First-principles data

Experiment gives unstrained BaTiO3 (Pm-3m) a band gap of 3.41 eV (thermal gap from high-temperature equilibrium conductivity (above 600 C), conductivity minimum vs PO2).
Q: What does B3LYP give for cubic barium titanate [Pm-3m, #221] ((001) biaxial strain, ε = -2%)?
A: The calculated bandgap energy is 3.3 eV.

Q: What does DFT-PBE give for NiFeB2 [Amm2, #38]?
A: The heat of formation is -0.3 eV per atom.

Task: estimate the rev-vdW-DF2 result for WAs2 (tungsten diarsenide) [I4/mmm, #139].
Answer: N(E) within ~0.2 eV of EF 0.750 states/eV per atom and ⟨vF⟩ 4.849 10⁵ m/s

Task: estimate the DFT-PBEsol result for TaNbN2 [P3m1].
Answer: heat of formation -0.9 eV per atom

Q: What does DFT-r2SCAN give for ZrHf5N6 [P2/m, #10] (uniaxial strain ε = -1% along [010])?
A: The N(E) within ~0.4 eV of EF is 0.283 states/eV per atom, the strain energy per atom is 1.390 meV per atom and the uniaxial stress (tension positive) is -3.719 GPa.

Q: What does DFT-PBE give for ordered Mg0.75Cd0.25O [Pm-3m, #221] ((001) biaxial strain, ε = +2%)?
A: The average electron effective mass is 0.24 m_0.

Task: estimate the DFT-PBEsol result for ordered Ba0.5Sr0.5TiO3 [Fm-3m, #225].
Answer: heat of formation -3.2 eV per atom

Q: What does DFT (LDA) give for Ni6FeMn [P4/mmm, #123]?
A: The N(E) within ~0.2 eV of EF is 0.807 states/eV per atom, the electron spin polarization in an energy window around EF is -26.98 % and the maximum spin magnetic moment on a single atom is 3.007 Bohr magnetons.

Q: What does PET-OMAD-S (machine-learned potential) give for Ge4S3Se [R-3m]?
A: The GH is 36.50 GPa, the polycrystalline Young's modulus (Hill) is 93.20 GPa, the C11 is 117.4 GPa, the C12 is 36.98 GPa, the C13 is 55.44 GPa and the C33 is 95.18 GPa.

Experimentally, Sc2O3 (Ia-3) has a highest zone-centre phonon of 669 cm⁻¹ (powder, Raman).
Q: What does DFT-PBEsol give for Sc2O3 (scandium oxide) [R-3c, #167] (remark: without LO-TO splitting)?
A: The ω_max(Γ) is 638 cm-1.

Task: estimate the PET-OMat-S+D3(BJ) (machine-learned potential) result for ordered Al1.75Ga0.25NP [Pm, #6] (under +3% shear between [010] and [001]).
Answer: strain energy per atom 2.457 meV per atom and shear stress τ 1.772 GPa

Q: What does DFT-r2SCAN give for Hf2Zr3O10 [C2/m] (+3% shear strain between [001] and [010])?
A: The average distance from each atom to its closest neighbor is 2.174 Å, the shortest bond length from Zr to its first coordination sphere is 2.181 Å and the longest Zr bond length in the first coordination shell is 2.226 Å.

Task: estimate the PBE0@PBE result for Si3Ge3N8 [Pm] (+2.4% biaxial strain in the (001) plane).
Answer: calculated bandgap energy 4.9 eV

Q: What does PET-OMat-S (machine-learned potential) give for InGaNSb [R3m]?
A: The B0 is 59 GPa.

Q: What does DFT-PBEsol give for GeGa2Te4 [R-3m, #166] (with the lattice vectors of GeIn2Te4)?
A: The average distance from each atom to its closest neighbor is 2.857 Å and the average Ga-site bond length (6 nearest neighbors) is 2.946 Å.

Q: What does DFT-r2SCAN give for AuCu3-type Ga3Sc (remark: without LO-TO splitting)?
A: The ω_max(Γ) is 257 cm-1.

Q: What does PET-MAD-S 1.6 (machine-learned potential) give for ordered Sn0.75Ge0.25O2 [I-42m, #121] (+2.4% equibiaxial strain in (001), other strain components zero)?
A: The strain energy per atom is 20.61 meV per atom and the half-trace of the in-plane stress tensor (compression negative) is 11.94 GPa.

Q: What does DFT-r2SCAN give for CrNbO4 (chromium niobate) [I-4m2, #119] ((110) biaxial strain, ε = -0.5%)?
A: The mean atomic volume is 12 Å3/atom.

Q: What does DFT-PBE give for Co6W7B8 [P6/m, #175]?
A: The mean atomic volume is 10 Å3/atom.

Q: What does PET-OMat-S+D3(BJ) (machine-learned potential) give for 2H-tin disulfide?
A: The lowest q = 0 optical phonon frequency ν_opt (minus sign if imaginary) is 199.6 cm-1.

Q: What does PBE+D4 give for Al2O3 (alumina) [R3m, #160] (uniaxial strain ε = +2.4% along [0001])?
A: The average electron effective mass is 0.36 m_0.

Q: What does PBE+D3(BJ) give for VSnS3Se [P3m1]?
A: The electron spin polarization in an energy window around EF is 88.84 % and the maximum spin magnetic moment on a single atom is 1.113 Bohr magnetons.

Task: estimate the SevenNet-l3i5 (machine-learned potential) result for MnCa3O4 [P4/mmm, #123] (remark: not the ground state).
Answer: lowest q = 0 optical phonon frequency ν_opt (minus sign if imaginary) 79.06 cm-1

Task: estimate the DFT-PBE result for a free-standing 2D crystal of Sn3ZrS8 (uniaxial strain εyy = -1.5%, y in-plane and ⊥ shortest lattice vector).
Answer: a-axis lattice constant 3.698 Å, cell length b 12.66 Å, average distance from each atom to its closest neighbor 2.581 Å, thickness t measured between outermost atomic centres 3.035 Å, shortest bond length from Zr to its first coordination sphere 2.574 Å and longest Zr bond length in the first coordination shell 2.605 Å